formula, space group, system, functional, remark, result, measured
Cu3Au-type Pt3Sn, -, -, r²SCAN, -, mean atomic volume 16 Å^3/atom, volume = 16.00 Å³/atom (diffraction)
FeTe4Ti2, #12, -, PET-OMat-S (machine-learned potential), -, softest optical mode frequency at q = 0 (negative if unstable) 58.36 1/cm, -
CdGeNa2S4, #121, -, PBEsol, -, theoretical density 3.017 g/cm³; average nearest-neighbor distance ⟨d_NN⟩ 2.391 Å; unit cell dimension a 5.524 Å; unit-cell parameter c 12.96 Å; average of the 4 shortest interatomic distances from the Na site 2.711 Å, -
CSScY, #186, -, PET-OMAD-S (machine-learned potential), -, bulk modulus B 113 GPa, -
Al2BaHf2O8, #147, using the BaAl2Ti2O8 cell parameters, HSEsol, -, "calculated direct gap E_g,dir 5.979 eV; m_h* (harmonic average over directions) 3.755 m_e", -
AlGa4In3P8, #6, -, PBEsol, -, electron band mass 0.12 m_e, -
TiCoNi2, P4/mmm, -2% biaxial strain in the (001) plane, PBEsol, -, orbital magnetic moment of the most magnetic element 0.023 μB; strain energy E_s 10.33 meV/atom; mean biaxial stress (tension positive) -7.587 GPa, -
Bi3NiPt, #11, -, HSE06, -, mean atomic volume 23 Å^3/atom, -
Fe6Co, R-3m, -, PBEsol, -, mean atomic volume 11 Å^3/atom, -
GePt2Si2, #194, -, HSE03+SOC, -, mean density of states in a window of roughly ±0.2 eV centred on E_F 0.257 states/eV per atom, -
Ba3SrTa2O9, P63/m, +1.6% biaxial strain in the (0001) plane, HSE06, -, mean atomic volume 17 Å^3/atom, unstrained Ba3SrTa2O9 (P63/m): volume = 16.35 Å³/atom (diffraction)
Ba6Zn2HgIn3, Immm, +4.5% shear strain between [010] and [100], rev-vdW-DF2, -, mean density of states in a window of roughly ±0.4 eV centred on E_F 0.761 states/eV per atom, -
P2Pt2Y, #129, -, r²SCAN, -, formation energy per atom -1.0 eV atom⁻¹, -
Co2FeGa, #225, under 3 GPa, PBEsol+DMFT, -, calculated energy band gap 0.0 eV, "Co2FeGa (Fm-3m) at ambient pressure: band gap = 0 eV (metallic, no gap)"
Ga3Al3As2Sb4, P3m1, -0.8% biaxial strain in the (10-10) plane, optPBE-vdW, -, mean atomic volume 28 Å^3/atom, -
Cu3Se2, R32, +1.2% biaxial strain in the (0001) plane, r²SCAN, -, mean atomic volume 17 Å^3/atom, unstrained Cu3Se2 (P-421m): volume = 17.54 Å³/atom (diffraction)
CaKNb2O6, #65, -, HSE06, -, calculated energy band gap 0.0 eV, -
SnS2 (tin disulfide), -, two-dimensional (2D) nanosheet, HSE06@PBE, -, VBM depth below vacuum 7.4 eV, -
AlCu2InO4, #10, under 4.5 GPa, PBEsol, doubtful, ε_s 9, -
OTi6, #162, uniaxially strained by -1% along [0001], r2SCAN+rVV10, -, calculated energy band gap 0.0 eV, -
Ni5Ti2, #166, -, PBEsol, -, net spin moment 0.3 μB/atom, -
ZrTiO4 (zirconium titanate), #113, "ε = +2% along [001], all other strain components zero", r2SCAN+rVV10, doubtful, electron band mass 4.99 m_e, -
Ge3NiS4, #47, using the SnGe3S4 cell parameters, PBEsol, -, net spin moment 0.2 μB/atom, -
HfPd6Sn, #123, using the HfRh6Sn cell parameters, PBEsol+SOC, -, mean density of states in a window of roughly ±0.2 eV centred on E_F 0.175 states/eV per atom, -
Au3V, #194, -, MACE-MPA-0 (machine-learned potential), not the ground state, mean atomic volume 17 Å^3/atom, -
BaCuSb, #194, -, HSE06, -, "calculated direct gap E_g,dir 0.644 eV", -
GeSiV2, #47, using the Ti2SiGe cell parameters, r²SCAN, -, mean density of states in a window of roughly ±0.2 eV centred on E_F 0.836 states/eV per atom; average v_F 4.052 10⁵ m/s, -
Pd2RuSi5Ti, #156, -, r²SCAN, -, power reflection coefficient at 589 nm 49.07 %; optical constant n at 589 nm 3.283; k (589 nm) 2.728; optical constant n at 193 nm 1.936; k (193 nm) 2.436, -
HgMgS3Zn, #156, -, PET-OMAD-S+D3(BJ) (machine-learned potential), without LO-TO splitting, ω_max(Γ) 378 1/cm, -
Al2TiO5 (aluminum titanate), #58, "(010) in-plane biaxial strain of +3%, no out-of-plane cell relaxation", HSE06, -, "calculated direct gap E_g,dir 5.535 eV; mean biaxial stress (tension positive) 9.846 GPa", -
Cs2FeO6Se2, #166, -, OFR2, doubtful: it includes the strain energy of another functional's geometry, formation energy per atom -1.3 eV atom⁻¹, -
antiperovskite tetracobalt nitride, -, "biaxial ε_∥ = +2.25%, (001) plane", PBEsol, -, mean density of states in a window of roughly ±0.2 eV centred on E_F 1.336 states/eV per atom; electron spin polarization in an energy window around E_F -79.91 %; largest on-site spin moment 1.932 μB; strain energy E_s 14.28 meV/atom; mean biaxial stress (tension positive) 10.37 GPa, "Co4N (Pm-3m): ordered moment = 1.75 μB (film, for Co, 17 K, polarised neutron reflectivity at 0.5 T)"